Compound & Symmetry & Case & Method & Volume per atom [Å³/atom] & measured \\
\hline
hexagonal ZrAuGa & P63/mmc & - & r²SCAN & 18.2 & - \\
monoclinic HfZrN & P2/m & - & SevenNet-l3i5 (machine-learned potential) & 15.9 & - \\
ZrTiIr4Cu2 & P4/mmm & 1 + 1 superlattice & PBEsol & 14.2 & - \\
LiLa2AuO2TeS & Pm & 2 + 2 superlattice & r²SCAN & 20.1 & - \\
rutile titanium dioxide & P42/mnm & - & r²SCAN & 10.5 & volume = 10.40 Å³/atom (diffraction) \\
orthorhombic HfVNi2Ge2 & Pmm2 & superlattice period 1 + 1 & LDA & 13.4 & - \\
orthorhombic CuAuAgIn & Pmm2 & superlattice period 1 + 1 & PET-OMAD-S (machine-learned potential) & 16.5 & - \\